Calculated properties

DFT-PBEsol predicts that stannite Cu2CdSnSe4 has a density of 5.817 g/cm^3, a mean nearest-neighbour distance of 2.451 Å, an a-axis length of 5.809 Å, a unit cell dimension c of 11.41 Å and a Cd-site bond length averaged over the 4 nearest neighbours of 2.637 Å. Experimentally, it has a density of 5.77 g/cm³ (stannite, 298 K) and a = 5.829, c = 11.404 Å (stannite, ceramic, 300 K, powder XRD).
DFT-PBEsol predicts that zinc blende GeC [F-43m] ((110) biaxial strain, ε = -2.25%) has a density of 6.136 g/cm^3, a mean nearest-neighbour distance of 1.942 Å, a shortest Ge nearest-neighbour distance of 1.942 Å, a longest center-to-vertex distance in the Ge coordination polyhedron of 1.963 Å and a strain component in the direction normal to (110) of 0.884 %.
PBE+D3(BJ) predicts that Ag2Ga2SSe3 [P3m1] has a density of 5.246 g/cm^3, a mean nearest-neighbour distance of 2.407 Å, an a-axis length of 4.021 Å, a unit cell dimension c of 14.11 Å and an Ag-site bond length averaged over the 4 nearest neighbours of 2.546 Å.
DFT-PBEsol gives SrCl2 [Pnnm] a density of 2.691 g/cm^3, a mean nearest-neighbour distance of 2.872 Å, an a-axis length of 6.629 Å, a b lattice parameter of 6.645 Å, a unit cell dimension c of 4.442 Å and a Sr-site bond length averaged over the 6 nearest neighbours of 2.876 Å. When SrCl2 (cubic, Fm-3m) is measured, the density is 3.05 g/cm³.